Calculated properties

| Compound | Symmetry | Case | experiment | Theory | Remark | Result |
|---|---|---|---|---|---|---|
| WPt$_7$ | I4/mmm | - | - | EAM (force field) | - | elastic constant C44 65.29 GPa; Poisson's ratio (Hill average) 0.408; longitudinal speed of sound in a polycrystal 3.821 km/s; transverse speed of sound in a polycrystal 1.505 km/s; elastic Debye temperature 204.0 K |
| HfCr2N | Cm | - | - | GGA-PBEsol | doubtful | theoretical band gap 0.00 eV |
| CoPt2Ni5 | I4/mmm | +1.5% uniaxial strain along [001] | - | GGA-PBEsol | - | lattice constant a 3.676 Å; lattice constant c 13.91 Å; density 13.12 g/cm³; mean distance to the nearest neighbour 2.480 Å; shortest distance from Pt to its first shell of neighbours 2.599 Å; longest distance from Pt to its first shell of neighbours 2.639 Å |
| C$_{18}$H$_{19}$Br$_2$FeN$_6$O$_3$S$_2$ | Cc | - | - | optPBE-vdW | - | largest spin moment on one atom 0.854 μB |
| Mn$_2$FeAl$_5$ | Amm2 | - | - | SevenNet-l3i5 (machine-learned potential) | - | volume 13.5 Å³ per atom |
| SbPS | P4/nmm | - | - | HSE12 | - | density of states within about 0.2 eV of the Fermi level 0.185 states/eV per atom |
| Ti$_2$Rh$_2$MgZn | C2/m | - | - | r²SCAN | - | density 6.985 g/cm³; mean distance to the nearest neighbour 2.604 Å; lattice constant a 8.497 Å; lattice constant b 4.235 Å; lattice constant c 5.171 Å; β of the conventional cell 91.40 ° |
| Mn$_3$Si | Pm-3n | under 4 GPa | Mn3Si (D0_3, Fm-3m) at ambient pressure: ordered moment 1.72 μB (for Mn, 4.2 K, C site) | OFR2 | - | density of states within about 0.2 eV of the Fermi level 1.257 states/eV per atom; spin polarisation near the Fermi level 43.92 %; largest spin moment on one atom 0.737 μB |
| C$_6$H$_4$F$_4$Br$_2$P$_2$ | P-1 | - | - | r2SCAN+D3(BJ)-ATM | - | static permittivity 3.2 |
| Sr2FeO4 | I4/mmm | spins up-up-down-down | Sr2FeO4 (I4/mmm): ordered moment 2.65 μB (for Fe, 1.8 K, neutron powder diffraction) | WC | - | density of states within about 0.4 eV of the Fermi level 0.350 states/eV per atom; largest spin moment on one atom 2.692 μB |
| hexagonal ZrO | - | - | - | MGGAC | - | density of states within about 0.2 eV of the Fermi level 0.020 states/eV per atom |
| Pd$_4$Ir$_4$Si$_3$Ge | I4mm | - | - | HSE | - | density of states within about 0.4 eV of the Fermi level 0.336 states/eV per atom |